First-principles data

## orthorhombic PtB (Pnma)
WC results
average DOS within approximately ±0.2 eV of the Fermi level: 0.182 states/eV per atom

## rhombohedral Al$_{3}$NiTa$_{2}$ (R-3m)
HSE06 results
average DOS within approximately ±0.2 eV of the Fermi level: 0.308 states/eV per atom

## Zr4AuAg (P4/mmm)
optB86b-vdW results
average DOS within approximately ±0.2 eV of the Fermi level: 0.614 states/eV per atom

## tetragonal AlGa$_{3}$Sr (I4mm)
WC results
average DOS within approximately ±0.2 eV of the Fermi level: 0.229 states/eV per atom

## orthorhombic In$_{2}$RhY (Cmcm)
PBEsol results
remark: doubtful
average DOS within approximately ±0.2 eV of the Fermi level: 0.542 states/eV per atom

## Ni2CuAl3 (Cmmm)
MS1 results
average DOS within approximately ±0.2 eV of the Fermi level: 0.263 states/eV per atom

## HfIn (P21/m), on the lattice of NbIn
PBEsol results
average DOS within approximately ±0.2 eV of the Fermi level: 0.799 states/eV per atom
avg. Fermi velocity v$_{F}$: 3.412 10⁵ m/s
direction-averaged Drude plasma frequency: 4.070 eV
(ρλ)_avg over directions: 12.19 10⁻¹⁶ Ω m²

## tetragonal Y$_{2}$NBi (P4/nmm), +2% biaxial strain in the (110) plane, other dimensions held
AM05 results
average DOS within approximately ±0.2 eV of the Fermi level: 0.108 states/eV per atom
strain energy: 10.23 meV atom⁻¹
half-trace of the in-plane stress tensor (compression negative): 3.413 GPa

## In2P3N5 (I-4m2), at 2 GPa
SCAN results
average DOS within approximately ±0.2 eV of the Fermi level: 0.265 states/eV per atom

## tetragonal AlCu (P4/mmm)
LDA results
average DOS within approximately ±0.2 eV of the Fermi level: 0.303 states/eV per atom
avg. Fermi velocity v$_{F}$: 8.912 10⁵ m/s

## Zr4C3O (Cmmm), on the lattice of Ti4C3O
PBEsol results
average DOS within approximately ±0.2 eV of the Fermi level: 0.209 states/eV per atom

## AlV$_{2}$C MAX phase (P6$_{3}$/mmc), -1.5% biaxial strain in the (10-10) plane
PBEsol results
average DOS within approximately ±0.2 eV of the Fermi level: 0.536 states/eV per atom
strain energy: 6.895 meV atom⁻¹
half-trace of the in-plane stress tensor (compression negative): -6.397 GPa

## InAu2Bi (Pm), at 8 GPa
AM05 results
average DOS within approximately ±0.2 eV of the Fermi level: 0.359 states/eV per atom
avg. Fermi velocity v$_{F}$: 10.07 10⁵ m/s

## orthorhombic ZrHf$_{2}$N (Immm)
PBEsol+SOC results
average DOS within approximately ±0.2 eV of the Fermi level: 0.698 states/eV per atom

## rhombohedral Al$_{2}$Co$_{3}$Mo$_{3}$ (R32), at 8 GPa
rev-vdW-DF2 results
average DOS within approximately ±0.2 eV of the Fermi level: 0.859 states/eV per atom

## tetragonal MgGaZn$_{2}$Li (I-4m2)
r2SCAN results
average DOS within approximately ±0.2 eV of the Fermi level: 0.444 states/eV per atom

## cubic Pd$_{3}$V (Pm-3m), +0.8% biaxial strain in the (111) plane
WC results
remark: not the ground state
average DOS within approximately ±0.2 eV of the Fermi level: 1.210 states/eV per atom
avg. Fermi velocity v$_{F}$: 2.162 10⁵ m/s
spin polarization near the Fermi level: 88.32 %
max. atomic spin moment m$_{s}$: 1.357 μB

## rhombohedral InGeTe$_{2}$ (R-3m), +1.5% biaxial strain in the (0001) plane
LDA results
average DOS within approximately ±0.2 eV of the Fermi level: 0.432 states/eV per atom
avg. Fermi velocity v$_{F}$: 7.478 10⁵ m/s

## tetragonal AgAuTi$_{4}$ (P4/mmm)
LDA results
average DOS within approximately ±0.2 eV of the Fermi level: 0.623 states/eV per atom

## tetragonal PtIrCaSi$_{2}$ (I-4m2)
HSE12 results
average DOS within approximately ±0.2 eV of the Fermi level: 0.196 states/eV per atom

## orthorhombic Cu$_{2}$GeSTe$_{2}$ (Imm2), +3% uniaxial strain along [001]
vdW-DF-cx results
average DOS within approximately ±0.2 eV of the Fermi level: 0.274 states/eV per atom

## hexagonal TiS (P-6m2), +2.25% shear strain between [1-100] and [0001]
LDA results
average DOS within approximately ±0.2 eV of the Fermi level: 0.197 states/eV per atom
avg. Fermi velocity v$_{F}$: 2.232 10⁵ m/s
strain energy: 3.756 meV atom⁻¹
shearing stress (τ): 3.828 GPa

## SrNiP (P-6m2)
HISS results
average DOS within approximately ±0.2 eV of the Fermi level: 0.294 states/eV per atom
avg. Fermi velocity v$_{F}$: 7.532 10⁵ m/s

## HfV2SiC4 (P3m1)
r²SCAN+rVV10 results
average DOS within approximately ±0.2 eV of the Fermi level: 0.381 states/eV per atom

## monoclinic NiPtS$_{4}$ (P2/m)
r²SCAN+rVV10 results
average DOS within approximately ±0.2 eV of the Fermi level: 0.265 states/eV per atom

## orthorhombic CuPt$_{2}$Nb (Pmmm)
optB88-vdW results
average DOS within approximately ±0.2 eV of the Fermi level: 0.556 states/eV per atom
avg. Fermi velocity v$_{F}$: 5.226 10⁵ m/s

## L12 CrPt3 (Pm-3m), +2.25% biaxial strain in the (110) plane, other dimensions held
v2-sregTM results
average DOS within approximately ±0.2 eV of the Fermi level: 1.295 states/eV per atom
avg. Fermi velocity v$_{F}$: 2.742 10⁵ m/s
spin polarization near the Fermi level: 50.83 %
max. atomic spin moment m$_{s}$: 2.935 μB
experiment: unstrained CrPt3 (Pm-3m): ordered moment = 2.88 μB (for Cr, polarized neutron diffraction)

## hexagonal Sc$_{3}$Y (P6$_{3}$/mmc)
AM05 results
average DOS within approximately ±0.2 eV of the Fermi level: 1.973 states/eV per atom

## tetragonal Hf$_{3}$Te$_{2}$ (I4/mmm)
rev-vdW-DF2 results
average DOS within approximately ±0.2 eV of the Fermi level: 0.564 states/eV per atom

## tetragonal IrCoNbSi$_{2}$ (I-4m2)
HSE06 results
remark: doubtful: the cells may be in different spin or electronic states, so their differences needn't come from the stated change
average DOS within approximately ±0.2 eV of the Fermi level: 0.309 states/eV per atom

## Ba2ZrNbO6 (Fm-3m)
LDA results
average DOS within approximately ±0.2 eV of the Fermi level: 0.205 states/eV per atom
polycrystalline shear modulus in the Voigt-Reuss-Hill approximation: 96.65 GPa
Young's modulus (Voigt–Reuss–Hill average): 247.3 GPa
C$_{11}$: 368.3 GPa
C$_{12}$: 95.85 GPa
C$_{44}$: 76.60 GPa

## hexagonal Ir$_{3}$Co$_{2}$Ti$_{3}$ (P-62m), -2.4% uniaxial strain along [0001]
optB88-vdW results
average DOS within approximately ±0.2 eV of the Fermi level: 0.959 states/eV per atom